Calculated properties

| Formula | Symmetry | Method | Result | experimental value |
|---|---|---|---|---|
| MgZn2-type DyRe$_2$ | - | DFT (r2SCAN) | lowest principal value of ρ$_e$-ph at room temperature from the r2SCAN functional 43.03 uOhm cm; resistivity anisotropy ρ$_{max}$/ρ$_{min}$ (r2SCAN) 1.40; electron-phonon resistivity at 77 K in the Ziman approximation 10.23 uOhm cm; r2SCAN phonon-limited TCR at room temperature 0.348 % per K; Drude relaxation time at room temperature (r2SCAN) 5.6 fs; intraband plasma energy at the r2SCAN level 4.07 eV | - |
| Be5 Co1 Ni3 | P3m1, trigonal | DFT (r2SCAN) | lowest principal value of ρ$_e$-ph at room temperature from the r2SCAN functional 6.46 uOhm cm | - |
| Se1 Ta2 | C2/m, monoclinic | DFT (r2SCAN) | lowest principal value of ρ$_e$-ph at room temperature from the r2SCAN functional 65.86 uOhm cm; resistivity anisotropy ρ$_{max}$/ρ$_{min}$ (r2SCAN) 1.83; phonon contribution to the resistivity at 77 K (Ziman formula, r2SCAN meta-GGA) 15.33 uOhm cm; r2SCAN phonon-limited TCR at room temperature 0.355 % per K; Drude relaxation time at room temperature (r2SCAN) 7.2 fs; intraband plasma energy at the r2SCAN level 2.77 eV | - |
| B1 C2 Si1 | P$\bar{4}$m2, tetragonal | DFT (r2SCAN) | lowest principal value of ρ$_e$-ph at room temperature from the r2SCAN functional 10.50 uOhm cm; resistivity anisotropy ρ$_{max}$/ρ$_{min}$ (r2SCAN) 1.39; phonon contribution to the resistivity at 77 K (Ziman formula, r2SCAN meta-GGA) 0.50 uOhm cm; r2SCAN phonon-limited TCR at room temperature 0.596 % per K; Drude relaxation time at room temperature (r2SCAN) 10.0 fs; intraband plasma energy at the r2SCAN level 6.50 eV | - |
| Be4 Ni4 P1 | R3m, rhombohedral | DFT (r2SCAN) | lowest principal value of ρ$_e$-ph at room temperature from the r2SCAN functional 12.20 uOhm cm; resistivity anisotropy ρ$_{max}$/ρ$_{min}$ (r2SCAN) 1.34; phonon contribution to the resistivity at 77 K (Ziman formula, r2SCAN meta-GGA) 1.18 uOhm cm; r2SCAN phonon-limited TCR at room temperature 0.426 % per K; Drude relaxation time at room temperature (r2SCAN) 15.8 fs; intraband plasma energy at the r2SCAN level 4.82 eV | - |
| Y2 Zn17 | R$\bar{3}$m, rhombohedral | DFT (r2SCAN) | lowest principal value of ρ$_e$-ph at room temperature from the r2SCAN functional 15.53 uOhm cm; resistivity anisotropy ρ$_{max}$/ρ$_{min}$ (r2SCAN) 1.14; phonon contribution to the resistivity at 77 K (Ziman formula, r2SCAN meta-GGA) 2.95 uOhm cm; r2SCAN phonon-limited TCR at room temperature 0.354 % per K; electron momentum relaxation time at room temperature (Drude model) 14.6 fs; intraband plasma energy at the r2SCAN level 4.46 eV | - |
| N4 Rh1 Sc6 | I4/mmm, tetragonal | DFT (r2SCAN) | lowest principal value of ρ$_e$-ph at room temperature from the r2SCAN functional 10.62 uOhm cm; resistivity anisotropy ρ$_{max}$/ρ$_{min}$ (r2SCAN) 26.04; phonon contribution to the resistivity at 77 K (Ziman formula, r2SCAN meta-GGA) 1.21 uOhm cm; r2SCAN phonon-limited TCR at room temperature 0.460 % per K; electron momentum relaxation time at room temperature (Drude model) 29.0 fs; intraband plasma energy at the r2SCAN level 3.29 eV | - |
| B1 Mg2 Rh2 | Immm, orthorhombic | DFT (r2SCAN) | lowest principal value of ρ$_e$-ph at room temperature from the r2SCAN functional 4.71 uOhm cm; resistivity anisotropy ρ$_{max}$/ρ$_{min}$ (r2SCAN) 2.86; phonon contribution to the resistivity at 77 K (Ziman formula, r2SCAN meta-GGA) 0.91 uOhm cm; temperature coefficient of resistivity (TCR) due to electron-phonon scattering at room temperature 0.384 % per K; Drude relaxation time at room temperature (r2SCAN) 31.1 fs; intraband plasma energy at the r2SCAN level 4.86 eV | - |
| Hf2Te | C2/m | DFT (r2SCAN) | lowest principal value of ρ$_e$-ph at room temperature from the r2SCAN functional 67.69 uOhm cm | - |
| Mg1 N4 Zr3 | P6$_3$/mmc, hexagonal | DFT (r2SCAN) | lowest principal value of ρ$_e$-ph at room temperature from the r2SCAN functional 69.31 uOhm cm; resistivity anisotropy ρ$_{max}$/ρ$_{min}$ (r2SCAN) 1.10; phonon contribution to the resistivity at 77 K (Ziman formula, r2SCAN meta-GGA) 4.12 uOhm cm; r2SCAN phonon-limited TCR at room temperature 0.489 % per K; Drude relaxation time at room temperature (r2SCAN) 25.6 fs; intraband plasma energy at the r2SCAN level 1.63 eV | - |
| Sb1 Te3 Y4 | Pm$\bar{3}$m, cubic | DFT (r2SCAN) | lowest principal value of ρ$_e$-ph at room temperature from the r2SCAN functional 34.92 uOhm cm; resistivity anisotropy ρ$_{max}$/ρ$_{min}$ (r2SCAN) 1.00; phonon contribution to the resistivity at 77 K (Ziman formula, r2SCAN meta-GGA) 7.26 uOhm cm; r2SCAN phonon-limited TCR at room temperature 0.344 % per K; Drude relaxation time at room temperature (r2SCAN) 5.7 fs; intraband plasma energy at the r2SCAN level 4.96 eV | - |
| Ti$_3$SiC$_2$ MAX phase | - | DFT (r2SCAN) | lowest principal value of ρ$_e$-ph at room temperature from the r2SCAN functional 17.20 uOhm cm; resistivity anisotropy ρ$_{max}$/ρ$_{min}$ (r2SCAN) 1.34; phonon contribution to the resistivity at 77 K (Ziman formula, r2SCAN meta-GGA) 1.69 uOhm cm; r2SCAN phonon-limited TCR at room temperature 0.440 % per K; Drude relaxation time at room temperature (r2SCAN) 14.2 fs; intraband plasma energy at the r2SCAN level 4.28 eV | - |
| B2 C2 Ti3 | R$\bar{3}$m, rhombohedral | DFT (r2SCAN) | lowest principal value of ρ$_e$-ph at room temperature from the r2SCAN functional 8.92 uOhm cm; resistivity anisotropy ρ$_{max}$/ρ$_{min}$ (r2SCAN) 1.04; phonon contribution to the resistivity at 77 K (Ziman formula, r2SCAN meta-GGA) 0.26 uOhm cm; r2SCAN phonon-limited TCR at room temperature 0.558 % per K; Drude relaxation time at room temperature (r2SCAN) 36.7 fs; intraband plasma energy at the r2SCAN level 3.82 eV | - |
| Os1 P3 Ru2 Ti3 | Amm2, orthorhombic | DFT (r2SCAN) | lowest principal value of ρ$_e$-ph at room temperature from the r2SCAN functional 125.48 uOhm cm; resistivity anisotropy ρ$_{max}$/ρ$_{min}$ (r2SCAN) 4.84; phonon contribution to the resistivity at 77 K (Ziman formula, r2SCAN meta-GGA) 46.56 uOhm cm; r2SCAN phonon-limited TCR at room temperature 0.358 % per K; Drude relaxation time at room temperature (r2SCAN) 2.7 fs; intraband plasma energy at the r2SCAN level 2.66 eV | - |
| B2 C2 Zr3 | R$\bar{3}$m, rhombohedral | DFT (r2SCAN) | lowest principal value of ρ$_e$-ph at room temperature from the r2SCAN functional 12.50 uOhm cm; resistivity anisotropy ρ$_{max}$/ρ$_{min}$ (r2SCAN) 1.10; phonon contribution to the resistivity at 77 K (Ziman formula, r2SCAN meta-GGA) 0.67 uOhm cm; r2SCAN phonon-limited TCR at room temperature 0.516 % per K; Drude relaxation time at room temperature (r2SCAN) 23.3 fs; intraband plasma energy at the r2SCAN level 3.97 eV | - |
| Ir1 La2 Si3 | P6/mmm, hexagonal | DFT (r2SCAN) | lowest principal value of ρ$_e$-ph at room temperature from the r2SCAN functional 39.79 uOhm cm; resistivity anisotropy ρ$_{max}$/ρ$_{min}$ (r2SCAN) 1.05; phonon contribution to the resistivity at 77 K (Ziman formula, r2SCAN meta-GGA) 6.15 uOhm cm; temperature coefficient of resistivity (TCR) due to electron-phonon scattering at room temperature 0.372 % per K; Drude relaxation time at room temperature (r2SCAN) 16.4 fs; intraband plasma energy at the r2SCAN level 2.72 eV | - |
| Be1 Ge1 H1 Tb1 | P4/nmm, tetragonal | DFT (r2SCAN) | lowest principal value of ρ$_e$-ph at room temperature from the r2SCAN functional 48.87 uOhm cm; resistivity anisotropy ρ$_{max}$/ρ$_{min}$ (r2SCAN) 1.26; phonon contribution to the resistivity at 77 K (Ziman formula, r2SCAN meta-GGA) 8.93 uOhm cm; temperature coefficient of resistivity (TCR) due to electron-phonon scattering at room temperature 0.398 % per K; Drude relaxation time at room temperature (r2SCAN) 17.1 fs; intraband plasma energy at the r2SCAN level 2.25 eV | - |
| V2CH | R-3m | DFT (r2SCAN) | lowest principal value of ρ$_e$-ph at room temperature from the r2SCAN functional 16.25 uOhm cm; resistivity anisotropy ρ$_{max}$/ρ$_{min}$ (r2SCAN) 1.34; phonon contribution to the resistivity at 77 K (Ziman formula, r2SCAN meta-GGA) 1.21 uOhm cm; r2SCAN phonon-limited TCR at room temperature 0.462 % per K; Drude relaxation time at room temperature (r2SCAN) 12.7 fs; intraband plasma energy at the r2SCAN level 4.66 eV | - |
| Ac4 As1 S3 | I4/mmm, tetragonal | DFT (r2SCAN) | lowest principal value of ρ$_e$-ph at room temperature from the r2SCAN functional 18.83 uOhm cm; resistivity anisotropy ρ$_{max}$/ρ$_{min}$ (r2SCAN) 1.07; phonon contribution to the resistivity at 77 K (Ziman formula, r2SCAN meta-GGA) 3.63 uOhm cm; r2SCAN phonon-limited TCR at room temperature 0.352 % per K; Drude relaxation time at room temperature (r2SCAN) 10.1 fs; intraband plasma energy at the r2SCAN level 5.02 eV | - |
| B5 Be1 Nb1 Zr2 | Amm2, orthorhombic | DFT (r2SCAN) | lowest principal value of ρ$_e$-ph at room temperature from the r2SCAN functional 8.55 uOhm cm | - |
| HoNiZnSi2 | I-4m2 | DFT (r2SCAN) | lowest principal value of ρ$_e$-ph at room temperature from the r2SCAN functional 11.09 uOhm cm; resistivity anisotropy ρ$_{max}$/ρ$_{min}$ (r2SCAN) 1.25; phonon contribution to the resistivity at 77 K (Ziman formula, r2SCAN meta-GGA) 1.70 uOhm cm; r2SCAN phonon-limited TCR at room temperature 0.380 % per K; Drude relaxation time at room temperature (r2SCAN) 22.1 fs; intraband plasma energy at the r2SCAN level 4.32 eV | - |
| rock-salt ScSe | Fm-3m | DFT (r2SCAN) | lowest principal value of ρ$_e$-ph at room temperature from the r2SCAN functional 55.80 uOhm cm; resistivity anisotropy ρ$_{max}$/ρ$_{min}$ (r2SCAN) 1.00; electron-phonon resistivity at 77 K in the Ziman approximation 11.58 uOhm cm; r2SCAN phonon-limited TCR at room temperature 0.345 % per K; Drude relaxation time at room temperature (r2SCAN) 2.4 fs; intraband plasma energy at the r2SCAN level 6.01 eV | - |
| H1 Re1 V2 | I$\bar{4}$m2, tetragonal | DFT (r2SCAN) | lowest principal value of ρ$_e$-ph at room temperature from the r2SCAN functional 10.06 uOhm cm; resistivity anisotropy ρ$_{max}$/ρ$_{min}$ (r2SCAN) 1.14; phonon contribution to the resistivity at 77 K (Ziman formula, r2SCAN meta-GGA) 0.94 uOhm cm; r2SCAN phonon-limited TCR at room temperature 0.399 % per K; Drude relaxation time at room temperature (r2SCAN) 16.7 fs; intraband plasma energy at the r2SCAN level 5.29 eV | - |
| La2 Zn17 | R$\bar{3}$m, rhombohedral | DFT (r2SCAN) | lowest principal value of ρ$_e$-ph at room temperature from the r2SCAN functional 19.03 uOhm cm; resistivity anisotropy ρ$_{max}$/ρ$_{min}$ (r2SCAN) 1.11; phonon contribution to the resistivity at 77 K (Ziman formula, r2SCAN meta-GGA) 3.66 uOhm cm; r2SCAN phonon-limited TCR at room temperature 0.352 % per K; electron momentum relaxation time at room temperature (Drude model) 14.5 fs; intraband plasma energy at the r2SCAN level 4.07 eV | - |
| C2 Ni1 Sm1 | Amm2, orthorhombic | DFT (r2SCAN) | lowest principal value of ρ$_e$-ph at room temperature from the r2SCAN functional 37.77 uOhm cm; resistivity anisotropy ρ$_{max}$/ρ$_{min}$ (r2SCAN) 3.15; phonon contribution to the resistivity at 77 K (Ziman formula, r2SCAN meta-GGA) 7.50 uOhm cm; temperature coefficient of resistivity (TCR) due to electron-phonon scattering at room temperature 0.420 % per K; Drude relaxation time at room temperature (r2SCAN) 7.5 fs; intraband plasma energy at the r2SCAN level 3.17 eV | - |
| B2 Nb2 Ru1 | P4/mnc, tetragonal | DFT (r2SCAN) | lowest principal value of ρ$_e$-ph at room temperature from the r2SCAN functional 65.80 uOhm cm | - |
| C3 O1 Sc3 Zr1 | Pm$\bar{3}$m, cubic | DFT (r2SCAN) | lowest principal value of ρ$_e$-ph at room temperature from the r2SCAN functional 19.62 uOhm cm; resistivity anisotropy ρ$_{max}$/ρ$_{min}$ (r2SCAN) 1.00; phonon contribution to the resistivity at 77 K (Ziman formula, r2SCAN meta-GGA) 0.63 uOhm cm; r2SCAN phonon-limited TCR at room temperature 0.516 % per K; Drude relaxation time at room temperature (r2SCAN) 12.1 fs; intraband plasma energy at the r2SCAN level 4.53 eV | - |
| Al1 B4 Ho1 | Cmmm, orthorhombic | DFT (r2SCAN) | lowest principal value of ρ$_e$-ph at room temperature from the r2SCAN functional 6.20 uOhm cm; resistivity anisotropy ρ$_{max}$/ρ$_{min}$ (r2SCAN) 3.20; phonon contribution to the resistivity at 77 K (Ziman formula, r2SCAN meta-GGA) 0.65 uOhm cm; temperature coefficient of resistivity (TCR) due to electron-phonon scattering at room temperature 0.536 % per K; Drude relaxation time at room temperature (r2SCAN) 23.9 fs; intraband plasma energy at the r2SCAN level 4.34 eV | - |
| LiAg4 | I4/mmm | DFT (r2SCAN) | lowest principal value of ρ$_e$-ph at room temperature from the r2SCAN functional 3.15 uOhm cm; resistivity anisotropy ρ$_{max}$/ρ$_{min}$ (r2SCAN) 1.47; phonon contribution to the resistivity at 77 K (Ziman formula, r2SCAN meta-GGA) 0.63 uOhm cm; r2SCAN phonon-limited TCR at room temperature 0.363 % per K; Drude relaxation time at room temperature (r2SCAN) 20.9 fs; intraband plasma energy at the r2SCAN level 8.16 eV | - |
| B8 Hg1 Ti5 | P$\bar{6}$m2, hexagonal | DFT (r2SCAN) | lowest principal value of ρ$_e$-ph at room temperature from the r2SCAN functional 13.88 uOhm cm | - |
| CaF2-type NiSi$_2$ | - | DFT (r2SCAN) | lowest principal value of ρ$_e$-ph at room temperature from the r2SCAN functional 11.69 uOhm cm; resistivity anisotropy ρ$_{max}$/ρ$_{min}$ (r2SCAN) 1.00; phonon contribution to the resistivity at 77 K (Ziman formula, r2SCAN meta-GGA) 1.43 uOhm cm; r2SCAN phonon-limited TCR at room temperature 0.391 % per K; Drude relaxation time at room temperature (r2SCAN) 14.6 fs; intraband plasma energy at the r2SCAN level 5.36 eV | plasma energy = 4.6 eV |
| B2 C2 Tb1 | P4/mbm, tetragonal | DFT (r2SCAN) | lowest principal value of ρ$_e$-ph at room temperature from the r2SCAN functional 16.31 uOhm cm; resistivity anisotropy ρ$_{max}$/ρ$_{min}$ (r2SCAN) 1.03; phonon contribution to the resistivity at 77 K (Ziman formula, r2SCAN meta-GGA) 1.36 uOhm cm; temperature coefficient of resistivity (TCR) due to electron-phonon scattering at room temperature 0.476 % per K; Drude relaxation time at room temperature (r2SCAN) 10.6 fs; intraband plasma energy at the r2SCAN level 5.29 eV | - |